{"compound": "NaCl-type ScS", "method": "GGA-PBE", "volume per atom [Å^3/atom]": 18, "lab value": "volume 17.23 Å³/atom (diffraction)"}
{"compound": "MgCd₂Te₃ (magnesium cadmium telluride)", "space_group": "P3m1, #156", "system": "+2.4% uniaxial strain along [11-20]", "method": "GLLB-SC", "calculated Eg^dir [eV]": 1.861}
{"compound": "IrCoNi₂Si₄ (iridium cobalt nickel silicide)", "space_group": "Pm, #6", "method": "SevenNet-0 (machine-learned potential)", "volume per atom [Å^3/atom]": 13}
{"compound": "cubic SrRuO3", "space_group": "Pm-3m", "method": "CHGNet 0.3.0 (machine-learned potential)", "volume per atom [Å^3/atom]": 13, "lab value": "SrRuO3 (Pnma): volume 12.08 Å³/atom (diffraction)"}
{"compound": "K₃ZnH₅ (potassium zinc hydride)", "space_group": "I4/mcm, #140", "system": "+0.75% biaxial strain in the (100) plane", "method": "GGA-PBEsol", "lattice constant c [Å]": 11.07, "volumetric mass density [g/cm³]": 2.081, "mean nearest-neighbour (NN) spacing [Å]": 2.122, "shortest Zn nearest-neighbour distance [Å]": 1.645, "distance from zinc to the furthest atom in its first coordination sphere [Å]": 1.645, "out-of-plane strain ε⊥ for the (100) orientation [%]": -0.541, "lab value": "unstrained K3ZnH5 (I4/mcm): a = 7.582, c = 11.167 Å (diffraction)"}
{"compound": "Tl₂CsScF₆ (thallium cesium scandium fluoride)", "space_group": "I4/m, #87", "method": "r²SCAN", "unit-cell parameter a [Å]": 6.462, "lattice constant c [Å]": 9.657, "volumetric mass density [g/cm³]": 5.770, "mean nearest-neighbour (NN) spacing [Å]": 2.261, "shortest F nearest-neighbour distance [Å]": 2.026, "distance from fluorine to the furthest atom in its first coordination sphere [Å]": 2.028}
{"compound": "B2 NiTi", "method": "LDA+SOC", "mean density of states in a window of roughly ±0.2 eV centred on EF [states/eV per atom]": 1.376, "mean Fermi speed [10⁵ m/s]": 3.447}
{"compound": "Zr₄CN", "space_group": "P2/c, #13", "method": "SevenNet-0 (machine-learned potential)", "enthalpy of formation [eV/atom]": -0.9}
{"compound": "Sr₂ZrTiO₆ (strontium zirconium titanium oxide)", "space_group": "Amm2, #38", "system": "started as Cm", "method": "LDA+U", "total energy with respect to the Amm2 structure [meV/atom]": 0.00}
{"compound": "ordered Si₀.₅Ge₀.₅", "space_group": "P3m1, #156", "method": "GGA-PBEsol", "calculated band gap [eV]": 0.3, "lab value": "Si0.5Ge0.5 (alloy, amorphous): optical gap 1.43 eV (film, hydrogenated a-Si,Ge:H, about 50 at.% Ge, magnetron sputtered, Tauc plot)"}
{"compound": "Ta₃FeAl₂B (tantalum iron aluminum boride)", "space_group": "Fd-3m, #227", "method": "GGA-PBE", "unit-cell parameter a [Å]": 11.70}
{"compound": "HfN (hafnium nitride)", "space_group": "P6₃/mmc, #194", "method": "r²SCAN", "remark": "doubtful", "mean Fermi speed [10⁵ m/s]": 5.163}
{"compound": "CoPtCu6", "space_group": "P-6m2", "method": "GGA-PBEsol", "volume per atom [Å^3/atom]": 12}
{"compound": "CoIrSi₄ (cobalt iridium silicide)", "space_group": "P4/mmm, #123", "system": "on the lattice of CoNiSi4", "method": "GGA-PBE", "calculated band gap [eV]": 0.0}
{"compound": "Sb₂Te₃", "space_group": "Pnma, #62", "system": "+3% biaxial strain in the (100) plane", "method": "LDA", "volume per atom [Å^3/atom]": 33, "lab value": "unstrained Sb2Te3 (R-3m): volume 31.97 Å³/atom (302 K, diffraction)"}
{"compound": "CoCl₂ (cobalt chloride)", "system": "two-dimensional structure, +0.5% uniaxial strain in its plane, at right angles to a shortest lattice vector", "method": "HSEsol", "largest atomic spin magnetic moment [Bohr magnetons]": 2.670}
{"compound": "BiScO₃ (bismuth scandium oxide)", "space_group": "R3c, #161", "method": "HSE", "calculated Eg^dir [eV]": 4.319}
{"compound": "ordered CdSe₀.₅Te₀.₅", "space_group": "R3m, #160", "system": "+1% biaxial strain in the (0001) plane", "method": "SevenNet-l3i5 (machine-learned potential)", "strain energy [meV/atom]": 1.399, "average in-plane normal stress (+ tensile, − compressive) [GPa]": 0.671}
{"compound": "Co-Pt-Ni compound Co₃Pt₂Ni₃", "space_group": "P4mm, #99", "method": "GGA-PBEsol", "mean density of states in a window of roughly ±0.2 eV centred on EF [states/eV per atom]": 1.109, "degree of spin polarisation around EF [%]": -63.20, "largest atomic spin magnetic moment [Bohr magnetons]": 1.865}
{"compound": "Mg-Y-Ag compound MgY₆Ag", "space_group": "P-6m2, #187", "method": "GGA-PBE", "volume per atom [Å^3/atom]": 29}
{"compound": "ordered W₀.₅Mo₀.₅Se₂", "space_group": "P-6m2, #187", "method": "rev-vdW-DF2", "GH [GPa]": 36.41, "VRH Young's modulus [GPa]": 87.88, "c11 [GPa]": 184.0, "c12 [GPa]": 39.91, "c13 [GPa]": 11.68}
{"compound": "In4Te2SeS", "space_group": "Cm", "system": "-2.25% biaxial strain in the (100) plane, other dimensions held", "method": "GGA-PBE", "mean nearest-neighbour (NN) spacing [Å]": 2.794, "shortest Se nearest-neighbour distance [Å]": 2.650, "distance from selenium to the furthest atom in its first coordination sphere [Å]": 2.650}
{"compound": "Li2ScNbRh4", "space_group": "R-3m", "method": "GGA-PBE", "calculated band gap [eV]": 0.0}
{"compound": "TaNb₂VO₁₀ (tantalum niobium vanadium oxide)", "space_group": "Pm, #6", "system": "-1% uniaxial strain along [100]", "method": "GGA-PBEsol", "distance from tantalum to the furthest atom in its first coordination sphere [Å]": 2.175, "average Poisson strain [%]": 0.187}